Simulation summary

crystal, space group, case, theory, remark, result, expt.
tetragonal HfZrSi2O8, I-4m2, +2% uniaxial strain along [001], HSE06@PBE, -, computed band gap 6.77 eV, -
rhombohedral In2GaAlS6, R3, -, MACE-MPA-0 (machine-learned potential), -, bulk modulus 80 GPa, -
hexagonal CdS, P6_3mc, on the lattice of CdSe, PBE, without LO-TO splitting, highest zone-center phonon 231 cm⁻¹, "CdS (F-43m): highest zone-centre phonon 246 cm⁻¹ (film, 4.1 nm, 100 K, in situ resonant Raman)"
trigonal CdZn7S6Te2, P3m1, "+1.5% biaxial strain in the (11-20) plane, other dimensions held", Stillinger-Weber (force field), -, "energy relative to the unstrained cell 6.474 meV/atom; mean in-plane stress, positive in tension 2.881 GPa", -
rhombohedral Y2ScAlN4, R3m, -, PBEsol, -, computed smallest direct gap 1.052 eV, -
rhombohedral GeSi2N4, R3m, +3% uniaxial strain along [0001], PBE, without LO-TO splitting, highest zone-center phonon 883 cm⁻¹, -
tetragonal HfVO4, P-4m2, -, r²SCAN, -, volume 10.1 Å³ per atom, -
hexagonal CdSe, -, -, PBEsol, -, lattice constant a 4.296 Å; lattice constant c 7.013 Å; density 5.672 g/cm³; mean distance to the nearest neighbour 2.629 Å; shortest distance from Cd to another atom 2.629 Å, "a = 6.05 Å, density 5.66 g/cm³ (cadmoselite, wurtzite type, X-ray density)"
monoclinic Ta3Nb2C5, C2/m, -1% uniaxial strain along [010], r²SCAN, -, computed band gap 0.00 eV, -
Ga2CS, P3m1, +2% biaxial strain in the (0001) plane, PBE, doubtful, volume 17.4 Å³ per atom, -
In4ISe2S, Cm, -, rev-vdW-DF2, -, density of states within about 0.2 eV of the Fermi level 0.482 states/eV per atom, -
trigonal HfPb5C3Ge3, P3m1, at 8 GPa, PBEsol, -, lattice constant a 3.421 Å; lattice constant c 23.80 Å; density 10.11 g/cm³; mean distance to the nearest neighbour 2.401 Å; shortest distance from Pb to its first shell of neighbours 2.171 Å; longest distance from Pb to its first shell of neighbours 2.923 Å, -
tetragonal KBaI2Br, P4/mmm, -, AM05, without LO-TO splitting, highest zone-center phonon 154 cm⁻¹, -
orthorhombic Ga3As2Sb, Imm2, on the lattice of In3As2Sb, PET-OMat-S (machine-learned potential), -, shear modulus (Hill average) 24.59 GPa; Young's modulus (Hill average) 49.36 GPa; Poisson's ratio (Hill average) 0.004; longitudinal speed of sound in a polycrystal 3.437 km/s; transverse speed of sound in a polycrystal 2.425 km/s; elastic Debye temperature 247.1 K, -
hexagonal InGaBiI, P6_3mc, -, AM05, doubtful: it includes the strain energy of another functional's geometry, formation energy -0.07 eV per atom, -
B2 CoAl, Pm-3m, -, r²SCAN, -, density of states within about 0.2 eV of the Fermi level 0.379 states/eV per atom; mean Fermi velocity 3.442 10⁵ m/s; spin polarisation near the Fermi level 56.66 %; largest spin moment on one atom 0.149 μB, -
cubic PbTiO3, Pm-3m, at 8 GPa, PBEsol, -, lattice constant a 3.869 Å; density 8.687 g/cm³; mean distance to the nearest neighbour 2.095 Å; mean distance from the Pb site to its 12 nearest neighbours 2.736 Å, "PbTiO3 (P4mm) at ambient pressure: density 7.9 g/cm³ (single crystal); PbTiO3 (cubic perovskite, Pm-3m) at ambient pressure: a = 3.96 Å"
rhombohedral In2Ga2As3Sb, R3m, +1.5% uniaxial strain along [0001], PBEsol, -, mean transverse strain -0.349 %, -
rhombohedral Ga3AlS6, R3, -, PBEsol, doubtful, static dielectric constant 22.8, -
TeF4, P212121, +1.5% shear strain between [001] and [010], HSE06@PBE, -, computed smallest direct gap 5.207 eV, -
orthorhombic CoB, Cmcm, -, PBE, -, lattice constant a 2.861 Å; lattice constant b 7.191 Å; lattice constant c 3.036 Å; density 7.419 g/cm³; mean distance to the nearest neighbour 1.959 Å; shortest distance from B to its first shell of neighbours 1.842 Å, CoB (Pnma): density 7.25 g/cm³ (291 K)
orthorhombic HfNb7C2N6, Pmm2, at 5 GPa, PBE, -, density of states within about 0.4 eV of the Fermi level 0.432 states/eV per atom, -
cubic RbCdBr3, Pm-3m, -, PBE+D3(BJ), -, shear modulus (Hill average) 12.33 GPa; Young's modulus (Hill average) 32.27 GPa; elastic constant C11 52.32 GPa; elastic constant C12 16.02 GPa; elastic constant C44 9.47 GPa, -
trigonal SnZn3O4, P3m1, -, SevenNet-0 (machine-learned potential), -, lowest optical phonon at the zone centre (negative if imaginary) 27.63 cm⁻¹, -
orthorhombic LaGaO3, Imma, -0.75% biaxial strain in the (010) plane, PET-MAD-S 1.6 (machine-learned potential), -, "energy relative to the unstrained cell 1.317 meV/atom; mean in-plane stress, positive in tension -2.416 GPa", -
orthorhombic MnGeO4, Cmmm, -, PBE, -, longest distance from O to its first shell of neighbours 1.953 Å, -
cubic Sc6InSnC2, Fm-3m, "+2% uniaxial strain along [110], other dimensions held", PBE, -, "density of states within about 0.2 eV of the Fermi level 0.365 states/eV per atom; energy relative to the unstrained cell 4.449 meV/atom; uniaxial stress, positive in tension 3.927 GPa", -
tetragonal InScN2, P-4m2, -, PET-OMAD-S (machine-learned potential), without LO-TO splitting, highest zone-center phonon 586 cm⁻¹, -
orthorhombic TaW3S8, Pmm2, -, PBE+D3(BJ), -, density 7.747 g/cm³; mean distance to the nearest neighbour 2.415 Å; lattice constant a 3.191 Å; lattice constant b 12.01 Å; lattice constant c 5.534 Å; mean distance from the Ta site to its 6 nearest neighbours 2.441 Å, -
hexagonal KZnSb, P6_3mc, -, LDA, -, formation energy -0.29 eV per atom, -
Ruddlesden-Popper Ba2PbO4, -, +5.4% shear strain between [001] and [110], PET-OMAD-S (machine-learned potential), without LO-TO splitting, highest zone-center phonon 547 cm⁻¹, -
SnNbGe2, P-4m2, -, RPBE, -, formation energy 0.53 eV per atom, -